1. Co (Fm-3m), (001) surface, 8.8 Å film: GGA-PBEsol work function 4.79 eV [measured: Co (fcc, Fm-3m): work function 5 eV]
2. In6Al (C2/m), (100) surface, 11.7 Å film: r²SCAN work function 3.99 eV
3. CdI2-type CoO2, atomically thin sheet, 2 monolayers: LDA work function 7.95 eV
4. L12 InLa3, (111) face, 14.7-Å-thick slab: r²SCAN work function 3.05 eV
5. NiCu2 (Immm), (010) surface, 14.1 Å film: r²SCAN work function 4.78 eV
6. GeMoSi (I4mm, No. 107), (110) face, 4.6-Å-thick slab: GGA-PBE work function 4.21 eV
7. GaMn, thin film exposing the (101) face, slab thickness ca. 9 Å, Miller indices {111} in the underlying cubic lattice, Al substitution at the outermost Ga positions: GGA-PBE work function 4.58 eV
8. beta-HNi, (110) face, 3.9-Å-thick slab: LDA work function 4.27 eV
9. fcc Ir (Fm-3m), (111) surface, 6.7 Å film: BLYP work function 5.05 eV [measured: work function 5.76 eV (fcc, single crystal, (111) face, field emission retarding potential)]
10. B2 MgRh, (110) face, 8.8-Å-thick slab: rVV10 work function 4.48 eV
11. AuSb2 (Pa-3, No. 205), (001) face, 6.8-Å-thick slab: r²SCAN+D4 (remark: doubtful: the cells may differ in a second way, such as a distortion that only some of them made, so their differences needn't come from the stated change) work function 4.67 eV
12. CSi5, thin film exposing the (11-20) face, slab thickness ca. 7 Å, Miller indices {110} in the underlying cubic lattice, Sn substitution at the outermost Si positions: GGA-PBE work function 4.28 eV
13. hcp Ru, (0001) face, 17.0-Å-thick slab: GGA-PBEsol work function 5.13 eV [measured: work function 5.4 eV ((0001) face)]
14. F4HgZn, thin film exposing the (100) face, ~10 Å thick ({110} of the parent tetragonal lattice), outermost F replaced by Br: LDA work function 6.13 eV
15. CdMgO3Zn (P21/m, No. 11), (100) face, 16.4-Å-thick slab: BLYP work function 4.64 eV
16. N2SiTi (R-3m, No. 166), (11-20) face, 5.6-Å-thick slab: GGA-PBE work function 4.09 eV
17. FeSi-type AlPt, (110) face, 3.4-Å-thick slab: r²SCAN work function 4.60 eV
18. CuO (P42/mmc, No. 131), (101) face, 5.0-Å-thick slab: GGA-PBEsol work function 5.61 eV [measured: CuO (tenorite, C2/c): work function 5.3 eV]
19. OSn, F substitutional on O in a sheet, 25% F doping: GGA-PBE work function 2.93 eV
20. GeRu2Zn (P4/mmm, No. 123), (110) face, 8.4-Å-thick slab: vdW-DF-cx work function 4.85 eV
21. LiGeSi (R3m), (11-20) surface, 11.6 Å film: RPBE+D3 work function 4.09 eV
22. B27-BTi, (001) face, 11.3-Å-thick slab: r²SCAN work function 3.76 eV
23. rhombohedral Bi, (0001) face, 7.8-Å-thick slab: r²SCAN work function 4.20 eV [measured: Bi (R-3m): work function 4.25 eV (photoelectric)]
24. 2H-TaS2 (P63/mmc), sheet, 4 layers: PBE+D3(BJ) work function 5.96 eV [measured: TaS2 (P63/mmc): work function 5.6 eV]
25. TaAsP (C2/m), (010) surface, 8.3 Å film: GGA-PBEsol work function 4.65 eV
26. body-centered tetragonal In, (001) face, 6.5-Å-thick slab: GGA-PBEsol work function 4.17 eV [measured: In (I4/mmm): work function 4.12 eV]
27. AuCuSn8 (C222, No. 21), (010) face, 18.3-Å-thick slab: r²SCAN work function 4.11 eV
28. AlTi (C2/m, No. 12), (010) face, 7.3-Å-thick slab: GGA-PBE work function 3.10 eV
29. B2 AlPd, (110) face, 10.9-Å-thick slab: RPBE work function 4.68 eV
30. Ti7C2N5 (C2/m), (001) surface, 13.2 Å film: GGA-PBE work function 2.97 eV
31. MgPb (Pmma, No. 51), (100) face, 13.3-Å-thick slab: r²SCAN work function 3.77 eV
32. AuBiCuSn (P3m1, No. 156), (11-20) face, 8.9-Å-thick slab: GGA-PBE work function 4.37 eV